First-principles data

Task: estimate the r2SCAN result for hexagonal BaSrReN$_3$ [P6$_3$/mmc].
Answer: size of the Sr NMR quadrupolar coupling C$_Q$ 72.8 MHz, highest NQR transition frequency for Sr 12.1 MHz, electric field gradient V$_{zz}$ at Re 77.6 ×10²¹ V/m², asymmetry parameter η of the Re EFG tensor 0.00, size of the Re NMR quadrupolar coupling C$_Q$ 3638 MHz and highest NQR transition frequency for Re 1092 MHz

Q: What does r2SCAN give for orthorhombic La$_2$Ni$_5$Cu$_5$ [Pmmm]?
A: The number of electrons in occupied 5d states per La atom is 2.5, the centre of gravity of the occupied La 5d states with respect to the Fermi energy is -3.02 eV, the number of electrons in occupied 4f states per La atom is 0.2, the centre of gravity of the occupied La 4f states with respect to the Fermi energy is -2.11 eV, the number of electrons in occupied 3d states per Ni atom is 8.9 and the centre of gravity of the occupied Ni 3d states with respect to the Fermi energy is -1.59 eV.

Q: What does r2SCAN give for tetragonal Co$_2$RuAl$_3$ [P4/mmm]?
A: The Co 3d PDOS at E$_F$ (states/eV/Co atom) is 0.31, the Ru 4d PDOS at E$_F$ (states/eV/Ru atom) is 0.63 and the Al 3p PDOS at E$_F$ (states/eV/Al atom) is 0.11.

Q: What does r2SCAN give for monoclinic silver antimony disulfide [P2/c]?
A: The atomic volume is 22.4 Å³/atom.
In experiments on AgSbS2 (C2/c), the volume is 23.17 Å³/atom (diffraction).

Q: What does r2SCAN give for tetragonal MgPt$_4$In$_3$ [I4/mmm]?
A: The bandwidth of hyperbolic dispersion is 0.00 eV and the average interband contribution to Im(ε) in the 800–2500 nm range is 17.

Q: What does r²SCAN shifted to the HSE06 gap with spin–orbit coupling give for orthorhombic Ag$_2$PbGeS$_4$ [Ama2]?
A: The calculated onset energy in excess of the band gap E$_g$ is 0.11 eV, the threshold energy for direct absorption of 10 per micrometer is 2.71 eV, the direct-transition absorption coefficient α(589 nm) is 2.4 per μm and the maximum theoretical PV efficiency for a 0.5-micrometer-thick absorber (direct absorption only) is 21.7 %.

Q: What does r²SCAN with spin–orbit coupling give for orthorhombic Cs$_2$MgTiS$_4$ [Fddd]?
A: The valence-band spin splitting is 0.00 meV, the valence-band spin-splitting constant is 0.00 eV Å, the magnitude of the conduction-band spin splitting is 0.00 meV and the spin-splitting coefficient α for conduction electrons is 0.00 eV Å.

Task: estimate the r2SCAN result for trigonal Y$_3$Rh$_2$ [P$\bar{3}$m1].
Answer: atomic volume 23.6 Å³/atom

Task: estimate the r2SCAN result for hexagonal Y$_{10}$Al$_3$Sb$_3$ [P$\bar{6}$2m].
Answer: electronic DOS at the Fermi energy 0.55 per eV per atom

Q: What does r2SCAN give for orthorhombic Ca$_2$Ni$_3$Ge$_5$ [Ibam]?
A: The formation energy is -0.51 eV per atom.

Task: estimate the HSE06 result for orthorhombic CaTi$_2$O$_5$ [Cmcm].
Answer: calculated energy band gap 4.69 eV

Q: What does r2SCAN give for orthorhombic SrYPdSe$_3$ [Cmcm]?
A: The bandwidth of hyperbolic dispersion is 0.00 eV and the average interband contribution to Im(ε) in the 800–2500 nm range is 5.6.

Q: What does r²SCAN+rVV10 give for tetragonal Bi$_2$Cu$_2$ScO$_4$Te$_2$ [I4/mmm]?
A: The Im ε$_{inter}$ at ħω = 0.5 eV is 3.7, the Im ε$_{inter}$ at ħω = 0.75 eV is 3.3, the Im ε$_{inter}$ at ħω = 1 eV is 4.0, the Im ε$_{inter}$ at ħω = 1.25 eV is 5.1, the Im ε$_{inter}$ at ħω = 1.5 eV is 2.9 and the Im ε$_{inter}$ at ħω = 2 eV is 1.8.

Task: estimate the r2SCAN result for rhombohedral Mg$_4$NiAg$_2$ [R$\bar{3}$m].
Answer: minimum Mg–Ag interatomic distance 2.68 Å and minimum Mg–Ni interatomic distance 2.76 Å

Q: What does r2SCAN give for tetragonal Ca$_2$PdAu$_3$Zn$_4$ [P$\bar{4}$m2] (remark: metallic, and in good metals electrons carry most of the heat)?
A: The K/μ is 5.15, the P-wave velocity V$_P$ is 3.40 km s⁻¹, the transverse acoustic velocity is 1.34 km s⁻¹, the average sound velocity is 1.52 km s⁻¹, the characteristic Debye temperature Θ is 168 K and the glass limit of κ$_{lat}$ is 0.47 W m⁻¹ K⁻¹.

Task: estimate the r2SCAN result for tetragonal Sr$_2$ScPt$_3$Ge$_4$ [P$\bar{4}$m2].
Answer: absorption cross section per unit volume of a small sphere in water from 400 to 700 nm 22 μm²/μm³ and absorption cross section per unit volume of a small sphere in water from 700 to 1350 nm 7.6 μm²/μm³